Compound	Space group	System	Theory	Result	experimental value
tetragonal NbAl4 intermetallic	P4/nmm	compare: mixture	RPBE against the same mixture	energy above the competing-phase mixture (RPBE) 26 meV/atom	-
CuMnI3	C2221	-	r²SCAN+rVV10	total magnetic moment per atom 0.00 μB/atom	-
monoclinic sodium molybdenum oxide Na2MoO4	Pc	-	DFT (r2SCAN)	cell volume per atom 18.6 Å³ per atom	Na2MoO4 (Fd-3m): volume 13.50 Å³/atom (298 K, diffraction)
tetragonal potassium strontium antimonide KSrSb	P4/nmm	-	optB86b-vdW	density ρ 3.23 g/cc	-